Calculated properties

- Fe<sub>2</sub>PdB<sub>2</sub> (P4/mbm): DFT (LDA) density of states within about 0.4 eV of the Fermi energy 0.782 states/eV per atom, DOS spin polarization near E<sub>F</sub> -28.27 %, largest local spin magnetic moment μ<sub>spin</sub> 1.841 μ_B
- Sc<sub>5</sub>Ge<sub>2</sub>Te<sub>2</sub> (Cmce), Sn replacing Ge, 1 in 8: DFT (r2SCAN) substitutional energy 0.68 eV
- PdNiIn3 (P-3m1), (11-20) surface, 8.9 Å film: r2SCAN+rVV10 E<sub>vac</sub> − E<sub>F</sub> 4.47 eV
- Nb<sub>8</sub>InHgAl<sub>2</sub>C<sub>4</sub> (Imm2): DFT (r2SCAN) density of states within about 0.4 eV of the Fermi energy 0.412 states/eV per atom, energy relative to the composition-weighted average of Nb<sub>4</sub>HgAlC<sub>2</sub> and Nb<sub>4</sub>InAlC<sub>2</sub> in their P-6m2 forms -0.960 meV/atom
- bismuth manganite (BiMnO<sub>3</sub>) (Pnma), (001) face, 10.8 Å film: DFT (PBEsol) net magnetization 0.80 μB/atom
- Ba2Ir2S3O (Pm): MACE-MPA-0 (machine-learned potential) elastic Debye temperature θ<sub>D</sub> 183.2 K
- Zr<sub>2</sub>PdAl, (110) slab, about 11 Å thick, with In for the outermost Al: HISS density of states within about 0.2 eV of the Fermi energy 0.447 states/eV per atom
- AlTaSeS3 (C2/m, no. 12): rev-vdW-DF2 density of states within about 0.4 eV of the Fermi energy 0.178 states/eV per atom
- ordered PtS<sub>1.5</sub>Se<sub>0.5</sub> (Pm), neutral Pt monovacancy (next to 5 S and 1 Se), 24-atom cell, from the pure elements: r2SCAN+D3(BJ) (remark: doubtful: the cell, or its vacuum, may be too small for this result) ΔE<sub>f</sub> 3.95 eV
- NbCuIn<sub>2</sub> (P4/mmm), neutral In-on-Nb antisite defect, 32-atom cell: HSEsol density of states within about 0.4 eV of the Fermi energy 0.300 states/eV per atom
- YBiO<sub>2</sub>F<sub>2</sub> (P-4m2), neutral Y monovacancy, 24-atom cell, from the pure elements: vdW-DF2 (remark: doubtful: it includes the strain energy of another functional's geometry) ΔE<sub>f</sub> 11.44 eV
- Heusler ZrCo<sub>2</sub>Al, Ga replacing Al, 1 in 8: DFT (r2SCAN) unit-cell parameter a 6.042 angstrom, average distance from the impurity site to the 8 nearest atoms 2.630 angstrom, change in average atomic volume -0.115 %
- TaWCN (P-6m2), neutral W monovacancy (next to 6 C), 32-atom cell, from the pure elements: DFT (r2SCAN) ΔE<sub>f</sub> 6.39 eV
- SrMg2Rh (R3m), neutral Rh vacancy, 32-atom cell, from the pure elements: hybrid DFT (HSE06) (remark: doubtful: it includes the strain energy of another functional's geometry) ΔE<sub>f</sub> 1.51 eV
- La<sub>2</sub>Ru<sub>5</sub>Si<sub>4</sub> (Fmmm), neutral Si self-interstitial, 33-atom cell: optB88-vdW (remark: doubtful: the average over energy may be far from the value at the Fermi level itself, and can even change the other way) density of states within about 0.4 eV of the Fermi energy 0.364 states/eV per atom
- CdGa<sub>5</sub>Al<sub>5</sub>O<sub>16</sub> (Cm), Sn replacing Ga (site 3 of 4), 1 in 5: hybrid DFT (HSE06) (remark: doubtful: it includes the strain energy of another functional's geometry) substitutional energy 3.40 eV
- ordered ZnSe<sub>0.2</sub>Te<sub>0.8</sub> (Cm): BEEF-vdW (remark: doubtful: it includes the strain energy of another functional's geometry) ΔE<sub>f</sub> -0.50 eV/atom
- Fe2Ni7 (P-31m), (0001) surface, 12.0 Å film: DFT (r2SCAN) E<sub>vac</sub> − E<sub>F</sub> 4.89 eV
- AgTlGeF<sub>6</sub> (F-43m), neutral Ge-on-Ag antisite defect, 36-atom cell: DFT (PBEsol) (remark: doubtful) total spin magnetic moment of the cell 0.470 μ_B, largest local spin magnetic moment μ<sub>spin</sub> 0.049 μ_B
- eta-manganese(II) nitride (110) (I4/mmm), 7.9 Å film: PBEsol+DMFT (remark: not the ground state) maximum PM-phase persistent d-shell moment 4.509 μ_B, highest instantaneous on-site magnetic moment of the d electrons 4.566 μ_B
- Y<sub>2</sub>Ir<sub>3</sub>PdGa<sub>4</sub> (P-4m2), neutral Ga monovacancy (site 1 of 3), 30-atom cell, from the pure elements: DFT (r2SCAN) ΔE<sub>f</sub> 1.63 eV
- KNaLiAu3P2 (R3m): DFT (r2SCAN) average electron effective mass 0.25 m_0
- Zr<sub>4</sub>PdAg (P4/mmm): EAM (force field) G<sub>VRH</sub> 25.68 GPa, E<sub>Hill</sub> 71.93 GPa, elastic stiffness constant C<sub>11</sub> 129.9 GPa, elastic stiffness constant C<sub>12</sub> 109.4 GPa, elastic stiffness constant C<sub>13</sub> 121.1 GPa, elastic stiffness constant C<sub>33</sub> 133.5 GPa
- scheelite-type lutetium orthovanadate: WC computed E<sub>g</sub>^dir 2.683 eV; vs experiment: LuVO4 (I41/amd): band gap 3.87 eV (luminescence excitation spectra)